1. CuFe₂O₄ in Fd3̄m: GGA-PBEsol heat of formation -1.18 eV per atom; vs expt.: CuFe2O4 (phase not stated): formation enthalpy = -230.69 kcal/mol (single crystal, 298 K)
2. alpha-MoB₂ in P6/mmm, -2% equibiaxial strain in (0001): r²SCAN volume per atom 8.6 Å3/atom; vs expt.: unstrained MoB2 (P6/mmm): volume = 8.14 Å³/atom (diffraction)